Computed values

r2SCAN+U+rVV10 gives CsCrBr3 [C2/c] a calculated band-gap energy of 1.29 eV.
DFT-PBE predicts that iron(IV) fluoride [P1̄] has a V/N of 14.3 Å³/atom.
r2SCAN+U predicts that Cr2TiO5 [C2/c] has a highest magnetic moment on any atom of 2.36 μ_B, a μ_0M_s of 0.00 T and an E(lowest non-FM order) − E(FM) of -23 meV per magnetic atom.
r2SCAN+rVV10 gives ZrI₂Cl [Pmmn] a magnetic moment per atom of 0.00 Bohr magnetons per atom.
DFT-r2SCAN predicts that Ba2ReTcO6 [P4/mmm] has a magnetic moment per atom of 0.00 Bohr magnetons per atom.
r2SCAN+U predicts that vanadium(II) oxide [R3̄m] has a highest magnetic moment on any atom of 2.18 μ_B, a μ_0M_s of 0.00 T and an E(lowest non-FM order) − E(FM) of -382 meV per magnetic atom.
r2SCAN+rVV10 gives Sr₃Ir₂O₉ [C2] a highest magnetic moment on any atom of 0.92 μ_B, a μ_0M_s of 0.00 T and an E(lowest non-FM order) − E(FM) of -124.7 meV per magnetic atom.
r2SCAN+rVV10 predicts that ordered Rb₀.₅Li₀.₅LuS₂ [R3̄m] has a magnetic moment per atom of 0.00 Bohr magnetons per atom.
DFT-HSE06 predicts that Cs₂Te₅ [Cmcm] has a calculated minimum vertical gap between the valence and conduction bands of 0.91 eV.
r2SCAN+rVV10 predicts that PdReCl₆ [P3̄1c] has a highest magnetic moment on any atom of 1.75 μ_B and a μ_0M_s of 0.00 T.
DFT-PBE gives Ce3Sc4CuZn2 [P4/mmm] a magnetic moment per atom of 0.00 Bohr magnetons per atom.
DFT-r2SCAN gives Eu2IrH5 [I4mm] a magnetic moment per atom of 1.75 Bohr magnetons per atom.
r2SCAN+rVV10 gives Ba₂CoTaSe₆ [Pnnm] a mass density of 6.59 g/cc, an E_hull (compound itself excluded from the hull) of 10 meV/atom and a cohesive energy of the solid of 4.76 eV/atom.
DFT-PBE predicts that Pt₈Pb [I4/mmm] has a V/N of 16.5 Å³/atom.
DFT-r2SCAN predicts that barite-type rubidium perchlorate has a ΔEf of -0.74 eV/atom. In experiments on it, the formation enthalpy is -437.2 kJ/mol (298.15 K, evaluated thermochemical table).
PBEsol+DMFT at 600 K with a fixed double counting predicts that Co₉NiH₂ [R3̄m] (double counting: fixed, kelvin: 600) has a magnetic-ion contribution to the states at the poorer edge of the DMFT gap (0 if there is no gap or a wide band sets it) of 0.0 %.
DFT-PBE gives Cu2TiAl [Fm-3m] a shear elastic modulus of 57 GPa and a modulus of elasticity of 151 GPa.
DFT-r2SCAN predicts that TaN [P-62m] has a mass density of 14.25 g/cc, an E_hull (compound itself excluded from the hull) of -108 meV/atom, a cohesive energy of the solid of 7.73 eV/atom and a total DOS at the Fermi energy of 0.08 per eV per atom. Experiment gives TaN (P-62m) a density of 14.1 g/cm³ (hexagonal, directly measured, not X-ray density) and a cohesive energy of 7.8 eV per atom (hexagonal, atomization enthalpy at 298 K, thermochemical cycle).
DFT-HSE06 predicts that K₂BaO₂ [I4̄2d] has a ΔEf of -1.57 eV/atom.
DFT-r2SCAN gives BaInGa [P63mc] a compression modulus of 34 GPa.
r2SCAN+U predicts that Sr2PbFeO6 [I4/m] has a magnetic moment per atom of 0.00 Bohr magnetons per atom.
DFT-r2SCAN gives Mn2CrHf2N5 [C2/m] a magnetic moment per atom of 0.00 Bohr magnetons per atom.
HSE06+D3 predicts that chalcopyrite AISe [I4̄2d] has a calculated minimum vertical gap between the valence and conduction bands of 1.00 eV, a mass density of 5.87 g/cc and an E_hull (compound itself excluded from the hull) of -19 meV/atom. Experiment gives it a band gap of 1.24 eV (chalcopyrite, direct) and a density of 5.82 g/cm³ (chalcopyrite, 298 K).
DFT-HSE06 predicts that AgCuIn₂Se₄ [I4̄] has a calculated band-gap energy of 0.82 eV. Experimentally, AgCuIn2Se4 (alloy, I-42d) has a band gap of 1.09 eV (film, 300 K, optical transmission).